Formula	Space group	Functional	V/N [Å3/atom]	experiment
C<sub>6</sub>H<sub>14</sub>N<sub>8</sub>NiO<sub>2</sub>	P2<sub>1</sub>/c	r2SCAN+rVV10	8.5	volume 8.97 Å³/atom (100 K, diffraction)
Cu<sub>3</sub>BaSi	P4/nmm	r2SCAN meta-GGA	19.0	-
ordered Sr<sub>0.2</sub>Ca<sub>0.8</sub>Sn<sub>3</sub>	P4/mmm	r2SCAN meta-GGA	26.9	-
PdLiF<sub>5</sub>	C2/c	r2SCAN meta-GGA	13.3	-
C11H14OS	P-1	r2SCAN+rVV10	9.1	-
LaSc2Pd2	I4/mmm	r2SCAN meta-GGA	23.2	-
Co<sub>2</sub>MgNa<sub>3</sub>O<sub>6</sub>	C2	r2SCAN+U	9.7	-
Bi<sub>2</sub>Ni<sub>4</sub>Ti<sub>3</sub>Sb<sub>2</sub>	I-42m	r2SCAN meta-GGA	18.9	-